Calculated properties

Task: estimate the SevenNet-l3i5 (machine-learned potential) result for Sc3CuZn2CdSi2 (space group Amm2).
Answer: cell volume per atom 17.3 Å³/atom

Q: What does r2SCAN give for Al4Te3S3 (space group Cm)?
A: The cell volume per atom is 28.1 Å³/atom.

Q: What does HSE06 give for NiInSn (space group F-43m)?
A: The cell volume per atom is 19.4 Å³/atom.

Q: What does MACE-MPA-0 (machine-learned potential) give for Nb5CrW4 (space group Cm)?
A: The cell volume per atom is 16.6 Å³/atom.

Task: estimate the HSE06 result for Ag2UF8 (space group I4/mmm).
Answer: cell volume per atom 17.3 Å³/atom

Task: estimate the r2SCAN result for Hf6In5Sb (space group Cmmm).
Answer: cell volume per atom 21.5 Å³/atom

Task: estimate the r2SCAN+D3(BJ) result for PdIn2 (space group Fm-3m).
Answer: cell volume per atom 21.4 Å³/atom

Task: estimate the r2SCAN result for La5NO2S4 (space group C2/m).
Answer: cell volume per atom 22.1 Å³/atom

Q: What does r2SCAN+rVV10 give for Co2CrS4 (space group P-42m) (remark: doubtful)?
A: The cell volume per atom is 19.4 Å³/atom.

Q: What does Stillinger-Weber (force field) give for Cd3S2Se (space group Fdd2)?
A: The cell volume per atom is 25.8 Å³/atom.

Q: What does EAM (force field) give for B2 PtAl?
A: The cell volume per atom is 15.4 Å³/atom.

Q: What does BLYP give for CsCl-type CsAu (space group Pm-3m)?
A: The cell volume per atom is 47.0 Å³/atom.
In experiments on it, the volume is 38.71 Å³/atom (diffraction).